First-principles data

We ran r2SCAN on MnFe2Pd4Pt5 (Pmm2) (+2% uniaxial strain along [010], other dimensions held) and found that its average DOS within approximately ±0.4 eV of the Fermi level is 0.668 states/eV per atom, its spin polarization ratio near the Fermi energy is -20.49 % and its maximum site-projected spin moment is 4.052 μ_B.

We ran CHGNet 0.3.0 (machine-learned potential) on ZnSiO$_3$ (C2/m) (-1.6% isotropic strain within the (010) plane) and found that its strain energy is 4.800 meV/atom and its average in-plane stress (σ$_{xx}$ + σ$_{yy}$)/2 (tensile > 0) is -5.012 GPa.

We ran LDA on antifluorite Mg$_2$Ge (constrained to the Mg$_2$Si lattice) and found that its polycrystalline longitudinal sound velocity is 6.151 km s⁻¹, its transverse wave speed c$_T$ in a polycrystalline solid is 3.847 km s⁻¹ and its elastic Debye temperature θ$_D$ is 461.5 K. Experimentally, unstrained Mg2Ge (Fm-3m) has a Debye temperature of 488 K (calorimetric, specific heat).

When a freestanding sheet of GeSe (biaxially strained in plane by +1%) is calculated with PBEsol, the ionization energy is 4.44 eV.

We ran r2SCAN on cubic perovskite RbZnF$_3$ (-1% isotropic strain within the (110) plane) and found that its calculated E$_g$ is 4.61 eV.

We ran PBE on MgCd3Se4 (Amm2) (+1.5% uniaxial strain along [100]) and found that its distance from Cd to its farthest first-shell neighbor is 2.692 angstrom and its strain averaged over the two transverse directions is -0.523 %.

When SrBiO$_2$I (Cmcm) (under biaxial strain of +1% in the (010) plane, other dimensions fixed) is calculated with PBE0@PBE, the calculated lowest direct bandgap is 4.923 eV.

When 3C-SiC is calculated with optB88-vdW (remark: doubtful: it includes the strain energy of another functional's geometry), the ΔH$_f$ is -0.28 eV/atom. As measured, SiC (F-43m) has a formation enthalpy of -65.3 kJ/mol (cubic, beta, 298.15 K).